crystal & space group & case & measured & functional & remark & result \\
\hline
Cs$_{4}$CdIn$_{2}$Cl$_{12}$ & No. 166 & - & - & hybrid DFT (HSE06) & - & mean atomic volume 31 Å³ per atom \\
FePdS2 & P-6m2 & - & - & PBEsol+SOC & - & net magnetic moment μ 0.5 μB per atom \\
Hf4ScGaN2 & P-6m2 & +2% uniaxial strain along [1-100] & - & DFT (LDA) & - & calculated band gap E$_{g}$ 0.0 eV \\
Ba3Pb2Ge2 & Immm & - & - & DFT (r2SCAN) & - & crystal density 6.366 g/cm^3; average nearest-neighbor distance 3.157 Å; unit cell dimension a 4.526 Å; b 5.178 Å; unit cell dimension c 21.63 Å; avg. NN distance at the Pb site (3 neighbors) 2.959 Å \\
Ta$_{5}$Mo$_{3}$N$_{8}$ & No. 38 & - & - & hybrid DFT (HSE06) & - & electronic density of states near the Fermi level (within about 0.4 eV) 0.331 states/eV per atom \\
Hf2Ir3Ni3 & Pmmm & -0.75% biaxial strain in the (010) plane & - & MACE-MPA-0 (machine-learned potential) & - & mean atomic volume 14 Å³ per atom \\
Sc$_{2}$GeTe$_{4}$ & No. 227 & - & - & DFT (LDA) & - & mean atomic volume 31 Å³ per atom \\
C$_{4}$H$_{14}$F$_{2}$CoN$_{2}$O$_{6}$ & No. 14 & - & - & hybrid DFT (HSE06) & - & net magnetic moment μ 0.1 μB per atom \\
Zr$_{4}$NbN$_{4}$ & No. 87 & - & - & DFT (r2SCAN) & - & electronic density of states near the Fermi level (within about 0.2 eV) 0.320 states/eV per atom; isotropic shear modulus μ (Hill approximation) 139.9 GPa; Young's modulus (Voigt–Reuss–Hill average) 350.5 GPa; elastic tensor component C$_{11}$ 449.2 GPa; elastic tensor component C$_{12}$ 167.9 GPa; elastic tensor component C$_{13}$ 108.5 GPa \\
Y4GeBiSe2 & Imma & -2% biaxial strain in the (001) plane & - & DFT (r2SCAN) & - & electronic density of states near the Fermi level (within about 0.4 eV) 0.262 states/eV per atom; strain energy E$_{s}$ 12.74 meV per atom; average in-plane stress (tensile positive) -3.995 GPa \\
C$_{7}$H$_{8}$S & No. 4 & - & - & rVV10 & - & mean atomic volume 10 Å³ per atom \\
Ti$_{6}$Al$_{3}$C$_{2}$N & No. 182 & -1.5% biaxial strain parallel to (0001) & - & DFT (r2SCAN) & - & unit cell dimension a 5.186 Å; unit cell dimension c 13.73 Å; crystal density 4.220 g/cm^3; average nearest-neighbor distance 2.270 Å; min. Al–1NN distance 2.847 Å; distance from Al to its farthest first-shell neighbor 2.995 Å \\
SiSe$_{3}$ & No. 11 & - & - & DFT (LDA) & doubtful: it includes the strain energy of another functional's geometry & formation enthalpy -0.1 eV per atom \\
CH4N2Se & P4/nmm & at 1 GPa & - & HSE06+D3 & - & mean atomic volume 12 Å³ per atom \\
CoTe & No. 87 & - & - & DFT (PBEsol) & - & mean atomic volume 19 Å³ per atom \\
W$_{2}$Co$_{4}$CuNi & No. 129 & - & - & MACE-MPA-0 (machine-learned potential) & - & lowest Γ-point phonon frequency excluding acoustic modes (imaginary reported as negative) 73.63 cm⁻¹ \\
Fe & Fm-3m & +1.5% uniaxial strain along [111] & - & PET-OMat-S (machine-learned potential) & - & strain energy E$_{s}$ 1.305 meV per atom; axial stress under uniaxial loading (tensile positive) 2.865 GPa \\
Ba$_{2}$LaTaO$_{6}$ & No. 14 & (010) biaxial strain, ε$_{∥}$ = +2.4%, ε$_{⊥}$ = 0 & - & DFT (r2SCAN) & doubtful: two programs disagree under PBEsol & strain energy E$_{s}$ 15.86 meV per atom \\
Ca$_{3}$Ga$_{4}$Sn$_{2}$ & No. 12 & - & - & DFT (r2SCAN) & - & electronic density of states near the Fermi level (within about 0.2 eV) 0.252 states/eV per atom \\
Sr$_{2}$SnO$_{4}$ & No. 14 & +1.6% strain applied along the [010] axis & unstrained Sr2SnO4 (Cmce): optical gap = 4.6 eV (roughly, at an unstated temperature, by optical absorption) & PBE0 & - & calculated band gap E$_{g}$ 4.8 eV \\
CsSbN$_{2}$ & No. 227 & - & - & DFT (r2SCAN) & doubtful: two programs disagree under PBEsol & mean atomic volume 22 Å³ per atom \\
ScAl$_{3}$P$_{4}$S$_{12}$Se$_{4}$ & No. 1 & - & - & SevenNet-0+D3(BJ) (machine-learned potential) & - & K$_{0}$ 27 GPa \\
Rh$_{6}$Pt & No. 12 & - & - & hybrid DFT (HSE06) & - & calculated band gap E$_{g}$ 0.0 eV \\
KO$_{2}$Cl & No. 63 & - & - & DFT (PBEsol) & - & K$_{0}$ 21 GPa \\
ordered K$_{2}$LiAl$_{0.5}$Ga$_{0.5}$P$_{2}$ & No. 23 & - & - & DFT (PBEsol) & - & electron effective mass m* 0.68 m_e \\
C$_{10}$H$_{5}$Cl$_{2}$NO$_{2}$ & No. 2 & under 3 GPa pressure & - & evGW0@r2SCAN & - & calculated smallest direct gap 4.933 eV \\
Cs2Cu2SnTe4 & C222 & - & - & B1WC & - & calculated band gap E$_{g}$ 0.9 eV \\
MnPd$_{2}$Sn & No. 225 & - & - & RPA@PBEsol & doubtful: it includes the strain energy of another functional's geometry & formation enthalpy -0.6 eV per atom \\
YScIn$_{6}$ & No. 123 & - & - & hybrid DFT (HSE06) & doubtful: it includes the strain energy of another functional's geometry & formation enthalpy -0.4 eV per atom \\
SnCdO2 & P21/m & - & - & DFT (r2SCAN) & - & calculated band gap E$_{g}$ 0.7 eV \\
cinnabar-type HgSe & - & +1.2% [11$\bar{2}$0]/[1$\bar{1}$00] shear strain & - & G0W0+BSE & - & optical transition energy (median) 3.988 eV \\
MnNi$_{4}$Ge$_{6}$ & No. 121 & - & - & hybrid DFT (HSE06) & - & formation enthalpy -0.2 eV per atom \\